IrCu (R-3m, no. 166) was studied in MS2, where its average volume per atom equals 12.8 Å³ per atom.

Hf2Ta3NbN6 (P-6m2) was studied in PET-OMAD-S (machine-learned potential), where its elastic modulus C44 equals 152.5 GPa, its VRH Poisson's ratio equals 0.270, its polycrystalline longitudinal sound velocity equals 5.932 km s⁻¹, its shear sound speed (polycrystalline) equals 3.329 km s⁻¹ and its elastic-constant Debye temperature TD equals 500.3 K.

Within MS2, MoIr3 (P63/mmc) (+2.4% biaxial strain in the (11-20) plane) is found to have a density of states N(E) averaged over approximately EF ± 0.2 eV of 0.625 states/eV per atom.

Within PBEsol, Ga2Al3As4N (R3m) (remark: doubtful: the cell is unstable against strain in DFT) is found to have an elastic modulus C11 of 81.09 GPa, an elastic modulus C12 of 106.2 GPa, an elastic modulus C13 of 44.40 GPa, an elastic modulus C33 of 168.2 GPa and an elastic modulus C44 of 32.03 GPa.

Within r2SCAN, Sr₂IrGe (R3m, no. 160) is found to have a resistivity ρ at 300 K of 29.4 μΩ cm.

Sr₂AuP (Fm-3m, no. 225) was studied in LDA (remark: without LO-TO splitting), where its highest-frequency Γ mode without LO–TO splitting equals 165 cm-1.

ordered Hg₀.₂₅Zn₀.₇₅S (R3m, no. 160) was studied in LDA (remark: doubtful: it includes the strain energy of another functional's geometry), where its ΔHf equals -0.69 eV atom⁻¹.

beta-NaFeO2-type magnesium silicon nitride ((001) in-plane biaxial strain of +1.6%, no out-of-plane cell relaxation) was studied in r2SCAN, where its ε(0) equals 8.8. Experimentally, unstrained MgSiN2 (Pna21) has a static permittivity of 9.5 (powder).

MnP-type rhodium monoarsenide was studied in HISS+SOC, where its density of states N(E) averaged over approximately EF ± 0.4 eV equals 0.295 states/eV per atom.

Within PBEsol, ZrWV₂ (Fm-3m, no. 225) is found to have an elastic-constant Debye temperature TD of 256.2 K.

ordered Sn₀.₄Si₀.₂Ge₀.₄ (R3m, no. 160) (at a pressure of 8 GPa) was studied in HISS, where its theoretical band gap equals 0.00 eV.

Within PET-OMat-S (machine-learned potential), Ba₃Sr₃P₃ICl₂ (Cm, no. 8) (-3.6% (001) biaxial strain) is found to have a lowest optical phonon frequency at Γ (imaginary shown as negative) of 54.73 cm-1.

LaRhGa (Amm2, no. 38) was studied in PBEsol, where its density of states N(E) averaged over approximately EF ± 0.4 eV equals 0.675 states/eV per atom, its Voigt–Reuss–Hill shear modulus equals 28.46 GPa, its VRH-averaged elastic modulus E equals 77.16 GPa, its maximum zone-centre phonon frequency ω_max of the modelled cell equals 233.0 cm-1, its direction-averaged ωp equals 4.484 eV and its ρ × λ (directional average) equals 12.28 10⁻¹⁶ Ω m².

Within r2SCAN, InAl₅PAs₅ (Pmm2, no. 25) (at a pressure of 2 GPa) is found to have a unit-cell edge length a of 4.001 Å, a b-axis length of 4.009 Å, a c of 16.99 Å, a volumetric mass density of 3.992 g/cm³, an avg. NN distance rNN of 2.435 Å and a smallest first-neighbour distance of phosphorus of 2.373 Å.

Within SevenNet-0 (machine-learned potential), Sr2BaIn (P4mm) (remark: without LO-TO splitting) is found to have a highest-frequency Γ mode without LO–TO splitting of 89 cm-1.

Zn₃Se₂Te (Imm2, no. 44) was studied in r2SCAN, where its volumetric mass density equals 5.423 g/cm³, its avg. NN distance rNN equals 2.483 Å, its unit-cell edge length a equals 4.120 Å, its b-axis length equals 12.34 Å, its c equals 5.801 Å and its average of the 4 shortest interatomic distances from the Zn site equals 2.520 Å.

AlIn₂AuO₆ (P-1, no. 2) was studied in r²SCAN0+SOC, where its theoretical minimum direct energy gap equals 4.747 eV.

Within PBEsol, MoIr2Zn (P4/mmm) is found to have a density of states N(E) averaged over approximately EF ± 0.2 eV of 0.518 states/eV per atom, a ⟨vF⟩ of 6.274 10⁵ m/s, a Voigt–Reuss–Hill shear modulus of 137.2 GPa, a VRH-averaged elastic modulus E of 351.8 GPa, an elastic modulus C11 of 517.1 GPa and an elastic modulus C12 of 117.7 GPa.

TiWAl (Fmm2, no. 42) was studied in PBEsol, where its bulk modulus B0 equals 168 GPa.

Within HSE06+D3(BJ), ZrMoS₃Te (P3m1, no. 156) (at a pressure of 4 GPa) is found to have a theoretical band gap of 0.00 eV.

Within HSE12s, Hf2ZrPt3Ni3Zn3 (Imm2) is found to have an average volume per atom of 15.2 Å³ per atom.

Nb₂CuC MAX phase was studied in MS-B86bl, where its average volume per atom equals 13.9 Å³ per atom.

Within HISS, Zr₃NbGa₂N₂ (P3m1, no. 156) is found to have a theoretical band gap of 0.00 eV.

RbMgTlF₄ (I4mm, no. 107) (+1.2% (001) biaxial strain) was studied in r2SCAN, where its lowest optical phonon frequency at Γ (imaginary shown as negative) equals 49.96 cm-1, its mean high-frequency relative permittivity equals 2.600, its directionally averaged long-wavelength refractive index equals 1.613 and its Δn (ne − no) equals -0.050.

K2AuCuTe2 (P-6m2) was studied in HSE06, where its theoretical band gap equals 0.35 eV.

Within rVV10, Sn2ZrTiS4Se4 (C2/m) is found to have a lowest optical phonon frequency at Γ (imaginary shown as negative) of -33.76 cm-1.

Ir7Rh (Fm-3m) was studied in OFR2, where its density of states N(E) averaged over approximately EF ± 0.2 eV equals 0.971 states/eV per atom.

Within v2-sregTM, ZnMg₂ (I4/mcm, no. 140) is found to have a theoretical band gap of 0.00 eV.

Within PET-MAD-S 1.6 (machine-learned potential), Ga₂Al₃BN₂As₄ (Cm, no. 8) is found to have a ΔHf of -0.27 eV atom⁻¹.

ScZrRuCo (P4mm, no. 99) ((100) in-plane biaxial strain of +2.4%, no out-of-plane cell relaxation) was studied in r2SCAN, where its density of states N(E) averaged over approximately EF ± 0.2 eV equals 0.415 states/eV per atom, its ⟨vF⟩ equals 3.400 10⁵ m/s, its E_strain equals 20.68 meV/atom and its half-trace of the in-plane stress tensor (compression negative) equals 7.973 GPa.

Within r2SCAN, HfNbO₄ (I-4m2, no. 119) (at a pressure of 16 GPa) is found to have a density of states N(E) averaged over approximately EF ± 0.2 eV of 0.601 states/eV per atom, a direction-averaged ωp of 2.965 eV, a ħω_p,ab of 3.338 eV, an intraband plasma frequency ωp (E ∥ c) of 2.022 eV, a ρ × λ (directional average) of 15.65 10⁻¹⁶ Ω m² and a ρ0λ within the basal plane of 14.13 10⁻¹⁶ Ω m².

Within r2SCAN, Sc₄YN₅ (Immm, no. 71) is found to have an average volume per atom of 12.1 Å³ per atom.